First-principles data

According to DFT (LDA), Ag₂CuSn [Pmn2₁, no. 31] has a density of states within about 0.2 eV of the Fermi level of 0.266 states/eV per atom.

At the SevenNet-l3i5 (machine-learned potential) level, BF₂O₃RbZn₂ [R32, no. 155] shows an elastic constant C44 of 8.58 GPa, a Poisson's ratio (Hill average) of 0.258, a longitudinal speed of sound in a polycrystal of 3.829 km/s, a transverse speed of sound in a polycrystal of 2.188 km/s and an elastic Debye temperature of 276.6 K.

According to GFN1-xTB (tight binding), Ge₂Si [C2/m, no. 12] (+0.5% biaxial strain in the (001) plane) has a volume of 23.7 Å³ per atom.

At the DFT-r2SCAN level, Au5CuSn6 [P-3m1] shows a formation energy of -0.12 eV per atom.

At the DFT-PBE level, Al₅GaO₁₂W [P1, no. 1] shows a volume of 9.5 Å³ per atom.

At the PET-OMAD-S (machine-learned potential) level, CaF2-type NiSi₂ (-2.4% uniaxial strain along [001], other dimensions held) (remark: without LO-TO splitting) shows a highest zone-center phonon of 351 cm⁻¹.

At the r2SCAN+D3(BJ) level, CuC₅N₃H₄S [P2₁, no. 4] shows a hole mass (harmonic mean over directions) of 1.619 m_e.

At the PBE+D3(BJ) level, 1T-NbTe2 [P-3m1] (+1.12% shear strain between [1-100] and [0001]) (remark: without LO-TO splitting) shows a highest zone-center phonon of 259 cm⁻¹. As measured, unstrained NbTe2 (monoclinic distorted 1T, C2/m) has a highest zone-centre phonon of 254.1 cm⁻¹ (Raman spectroscopy).